Computed values

Ag3AsS4 [Pmn2_1], under biaxial strain of +2% in the (100) plane, other dimensions fixed / r²SCAN / calculated energy gap: 0.74 eV
C7H5Br2NO2 [P-1], 3 GPa / DD-RSH-CAM / calculated energy gap: 4.71 eV
BaIn2O4 [R-3m] / r2SCAN+D3(BJ) / calculated energy gap: 1.38 eV; vs lab value: BaIn2O4 (monoclinic, P21/c): band gap 2.8 eV (powder, diffuse reflectance)
NbGe2 [I4/mmm], biaxially strained by +1.5% in the (001) plane / HSE06 / calculated energy gap: 0.00 eV; vs lab value: unstrained NbGe2 (phase not stated): band gap 0 eV (metallic, no gap)
BaSiO3 [P2_12_12_1], biaxially strained by +2.4% in the (001) plane / SCAN0 / calculated energy gap: 7.25 eV
Pb7In3O2 [Cmmm] / mBEEF / calculated energy gap: 0.00 eV
CuAuAgIn [I-4m2], at 6 GPa / SCAN / calculated energy gap: 0.00 eV
Y3GaAl3P7 [R3m], fixed In3GaAl3P7 cell / evGW0@r2SCAN / calculated energy gap: 1.80 eV